DFT results

* Au4InGa2 (space group R-3m), (10-11) surface, 3.6 Å film: HISS calculated band gap 0.00 eV
* O7Ti2V2 (0 1 0) surface (space group C2/m), t_film = 8.6 Å: DFT-HSE06 (remark: doubtful) calculated band gap 1.32 eV
* ordered Ba0.75Ca0.25MgPH (space group I4mm): HSE03 calculated band gap 1.96 eV
* ordered NiNb2S4Te0.5Se1.5 (space group P1): DFT-r2SCAN calculated band gap 0.00 eV
* AgCaSb (space group Pnma): DFT (LDA) calculated band gap 0.00 eV
* Ag3Pt (3 1 1) surface (space group Pm-3m), t_film = 6.0 Å: HSE03 calculated band gap 0.00 eV
* Mn2NiPt6 (0 0 1) surface (space group Fmmm), t_film = 17.4 Å: DFT (LDA) (remark: not the ground state) calculated band gap 0.00 eV
* Ge3Si2Sn (1 0 0) surface (space group C2/m), 17.2 Å film with H-terminated surfaces: DFT-r2SCAN calculated band gap 0.76 eV
* S5SeSn3 (space group P31m): HISS calculated band gap 2.58 eV
* O3Pt3S (space group R-3c): r2SCAN-L calculated band gap 0.00 eV
* Si2Sr (space group P-3m1): mBEEF calculated band gap 0.00 eV [expt.: Si2Sr (P4332): band gap = 0.04 eV (polycrystal, electrical transport)]
* AsPSe3 (space group C2/m): M05 calculated band gap 2.10 eV
* IrMnTaTi (space group F-43m): rMS-RPBEl calculated band gap 0.00 eV
* O3PdTe (space group P2_1/m), sheet, 1 ML: DFT-HSE06 calculated band gap 2.73 eV
* Pb2Pd (space group I4/mcm): DFT-r2SCAN calculated band gap 0.00 eV [expt.: band gap = 0 eV (a metal, no gap)]
* Cd2ZnHg5S2Te6 (space group Cm): TPSSh calculated band gap 0.36 eV
* CoSn4 (space group Ccce), (010) surface, 11.5 Å film: DFT-HSE06 calculated band gap 0.00 eV
* BeCs4P2 (11-20) surface (space group R-3m), t_film = 9.0 Å: DFT-HSE06 calculated band gap 0.88 eV
* BaZn, (110) film, about 11 Å thick, with La for the outermost Ba: DFT-HSE06 calculated band gap 0.00 eV
* HfTa5W6 (0 0 1) surface (space group Immm), t_film = 13.7 Å: DFT-HSE06 calculated band gap 0.00 eV
* HfRhAs, (10-10) film, about 11 Å thick (on the ordered crystal's own axes): DFT-HSE06 calculated band gap 0.00 eV
* Ru5SnTi4 (1 1 0) surface (space group P4/mmm), t_film = 4.3 Å: HISS calculated band gap 0.00 eV
* Ir4NiRh5 (1 1 0) surface (space group P4/mmm), t_film = 5.7 Å: DFT-HSE06 calculated band gap 0.00 eV
* Ca2MgRh3 (space group P63/mmc), (10-10) surface, 4.7 Å film: r2SCAN+rVV10 calculated band gap 0.00 eV
* Al2As2Ga3InSb4 (space group C2): DFT-r2SCAN calculated band gap 0.00 eV
* Al5CoTaTi3 (space group P4mm): PBEsol+DMFT calculated band gap 0.00 eV
* Ba3O8Sr3Zr (space group C2/m): evGW0@PBEsol calculated band gap 4.62 eV
* RbSnCl3 (space group P21/m), (001) surface, 7.8 Å film: HISS calculated band gap 5.09 eV
* HgTl (1 1 0) surface (space group Pm-3m), t_film = 13.3 Å: HSE03+SOC calculated band gap 0.00 eV
* CrV5 (10-10) surface (space group P6_3/mmc), t_film = 4.3 Å: DFT-HSE06 calculated band gap 0.00 eV
* AgBO4Zn2 (1 0 0) surface (space group I-42m), t_film = 11.8 Å: DFT-HSE06 calculated band gap 2.13 eV
* Ca3In3Mg2 (0 1 0) surface (space group Immm), t_film = 4.9 Å: HSE12s calculated band gap 0.00 eV